First-principles data

Calculations on ordered CoNiGe0.5Si1.5 (space group Pm) (ε_biax = -1% in the (001) plane) with r²SCAN yield an electronic DOS in a window of about ±0.2 eV centered on the Fermi energy of 0.348 states/eV per atom.
Calculations on TiFe (space group Pm-3m) with GGA-PBEsol yield an electronic DOS in a window of about ±0.2 eV centered on the Fermi energy of 0.305 states/eV per atom and an average Fermi velocity of 4.604 10⁵ m/s.
With GGA-PBE, we obtain for CoSi (space group P63/mmc) (NiAs-type input structure) an electronic DOS in a window of about ±0.2 eV centered on the Fermi energy of 0.493 states/eV per atom and an average Fermi velocity of 5.318 10⁵ m/s.
With GGA-PBEsol, we obtain for ordered Sn0.5Ge0.5 (space group P63mc) (remark: doubtful) an electronic DOS in a window of about ±0.2 eV centered on the Fermi energy of 0.043 states/eV per atom.
With optB88-vdW, we obtain for Ni an electronic DOS in a window of about ±0.2 eV centered on the Fermi energy of 1.703 states/eV per atom, an average Fermi velocity of 2.787 10⁵ m/s, an electron spin polarization in an energy window around EF of -79.64 % and a largest on-site spin moment of 0.592 μB. As measured, it has an ordered moment of 0.6 μB (fcc, for Ni, 0 K, neutron diffraction).
Calculations on ZrMoN2 (space group R-3m) (same cell size and shape as ZrTiN2) with GGA-PBE yield an electronic DOS in a window of about ±0.2 eV centered on the Fermi energy of 0.498 states/eV per atom and an average Fermi velocity of 5.286 10⁵ m/s.
With r²SCAN, we obtain for beta-brass (CuZn) (space group Pm-3m) an electronic DOS in a window of about ±0.2 eV centered on the Fermi energy of 0.234 states/eV per atom and an average Fermi velocity of 14.10 10⁵ m/s.
With GGA-PBE, we obtain for AuPb4 (space group Ccce) an electronic DOS in a window of about ±0.2 eV centered on the Fermi energy of 0.472 states/eV per atom.
Calculations on HfPdSi4 (space group Amm2) (at p = 4 GPa) with BLYP yield an electronic DOS in a window of about ±0.2 eV centered on the Fermi energy of 0.483 states/eV per atom.
With GGA-PBE, we obtain for Ni4HgGe (space group P-6m2) an electronic DOS in a window of about ±0.2 eV centered on the Fermi energy of 0.683 states/eV per atom.
Calculations on Ga2NP (space group R3m) with LAK yield an electronic DOS in a window of about ±0.2 eV centered on the Fermi energy of 0.040 states/eV per atom.
With GGA-PBE, we obtain for a two-dimensional crystal of TiSnSe2Te2 an electronic DOS in a window of about ±0.2 eV centered on the Fermi energy of 0.329 states/eV per atom.
With WC, we obtain for ScAg2Mg (space group Fm-3m) an electronic DOS in a window of about ±0.2 eV centered on the Fermi energy of 0.673 states/eV per atom and an average Fermi velocity of 5.217 10⁵ m/s.
With r²SCAN, we obtain for TiTaC2 (space group R-3m) an electronic DOS in a window of about ±0.2 eV centered on the Fermi energy of 0.281 states/eV per atom and an average Fermi velocity of 7.141 10⁵ m/s.
Calculations on ordered In0.75Al0.25Sb0.75As0.25 (space group Pmmm) (+0.8% uniaxial strain parallel to [100]) with GGA-PBE yield an electronic DOS in a window of about ±0.2 eV centered on the Fermi energy of 0.540 states/eV per atom, an elastic strain energy of 0.280 meV/atom and a uniaxial stress (tension positive) of 0.345 GPa.
Calculations on MnFe6Pt (space group P4/mmm) (-0.5% uniaxial strain parallel to [110]) with GGA-PBEsol yield an electronic DOS in a window of about ±0.2 eV centered on the Fermi energy of 1.091 states/eV per atom, an electron spin polarization in an energy window around EF of 17.11 %, a largest on-site spin moment of 2.397 μB, an elastic strain energy of 0.190 meV/atom and a uniaxial stress (tension positive) of -0.785 GPa.
Calculations on cubic K2OsBr6 (+2% uniaxial strain parallel to [001]) with r²SCAN yield an electronic DOS in a window of about ±0.2 eV centered on the Fermi energy of 0.468 states/eV per atom, an electron spin polarization in an energy window around EF of -100 % and a largest on-site spin moment of 1.514 μB.
Calculations on CoPtIr2Si4 (space group Pm) with GGA-PBEsol yield an electronic DOS in a window of about ±0.2 eV centered on the Fermi energy of 0.272 states/eV per atom.
With r²SCAN, we obtain for B2 MgSc (space group Pm-3m) ([110] axis strained by +1.6%, remaining dimensions unchanged) an electronic DOS in a window of about ±0.2 eV centered on the Fermi energy of 1.073 states/eV per atom, an average Fermi velocity of 3.697 10⁵ m/s, an elastic strain energy of 1.992 meV/atom and a uniaxial stress (tension positive) of 1.787 GPa.
Calculations on 1T-PtSe2 with PBE+D3(BJ) yield an electronic DOS in a window of about ±0.2 eV centered on the Fermi energy of 0.238 states/eV per atom, an unscreened plasma energy averaged over polarisation directions of 2.932 eV, an intraband plasma energy for polarisation parallel to the basal plane of 3.077 eV, a c-axis Drude plasma frequency of 2.617 eV, an orientationally averaged ρλ figure of merit of 28.10 10⁻¹⁶ Ω m² and a ρ0λ within the basal plane of 26.64 10⁻¹⁶ Ω m². Experiment gives PtSe2 (P-3m1) a plasma energy of 1.09 eV (in the basal plane, at 10 K, from infrared reflectivity, on a single crystal).
Calculations on B2NP (space group P-3m1) (at 3 GPa) with DFT-LDA yield an electronic DOS in a window of about ±0.2 eV centered on the Fermi energy of 0.096 states/eV per atom.
With GGA-PBE, we obtain for TaMoC2 (space group R-3m) (at p = 9 GPa) an electronic DOS in a window of about ±0.2 eV centered on the Fermi energy of 0.432 states/eV per atom and an average Fermi velocity of 5.822 10⁵ m/s.
With GGA-PBE, we obtain for L10 PtZn (space group P4/mmm) (ε_biax = -2.4% in the (001) plane) an electronic DOS in a window of about ±0.2 eV centered on the Fermi energy of 0.249 states/eV per atom and an average Fermi velocity of 10.99 10⁵ m/s.
With GGA-PBE, we obtain for a two-dimensional crystal of NiZnPCl an electronic DOS in a window of about ±0.2 eV centered on the Fermi energy of 0.653 states/eV per atom, an electron spin polarization in an energy window around EF of -71.18 % and a largest on-site spin moment of 1.100 μB.
Calculations on Fe2CoNi (space group Fm-3m) (at p = 6 GPa) with GGA-PBE yield an electronic DOS in a window of about ±0.2 eV centered on the Fermi energy of 1.420 states/eV per atom, an electron spin polarization in an energy window around EF of -79.86 % and a largest on-site spin moment of 2.754 μB.
With GGA-PBE, we obtain for CsCeO2 (space group P4/mmm) ([001] axis strained by +2%, remaining dimensions unchanged) (remark: doubtful) an electronic DOS in a window of about ±0.2 eV centered on the Fermi energy of 0.873 states/eV per atom and an electron spin polarization in an energy window around EF of 82.70 %.
Calculations on Pd2CuSn (space group P-6m2) with GGA-PBE yield an electronic DOS in a window of about ±0.2 eV centered on the Fermi energy of 0.408 states/eV per atom and an average Fermi velocity of 6.268 10⁵ m/s.
Calculations on HfSnS4 (space group R-3m) with GGA-PBE yield an electronic DOS in a window of about ±0.2 eV centered on the Fermi energy of 0.570 states/eV per atom.
With GGA-PBE, we obtain for Al2Cd (space group I4/mmm) (remark: doubtful) an electronic DOS in a window of about ±0.2 eV centered on the Fermi energy of 0.376 states/eV per atom.
Calculations on Heusler MnAu2Al with GGA-PBE yield an electronic DOS in a window of about ±0.2 eV centered on the Fermi energy of 0.386 states/eV per atom, an average Fermi velocity of 8.187 10⁵ m/s, an electron spin polarization in an energy window around EF of -27.18 % and a largest on-site spin moment of 3.765 μB.
With SCAN, we obtain for MoVC2 (space group R-3m) an electronic DOS in a window of about ±0.2 eV centered on the Fermi energy of 0.547 states/eV per atom and an average Fermi velocity of 5.257 10⁵ m/s.
Calculations on GePb3C3Sn (space group P3m1) (at 6 GPa) with GGA-PBEsol yield an electronic DOS in a window of about ±0.2 eV centered on the Fermi energy of 0.199 states/eV per atom.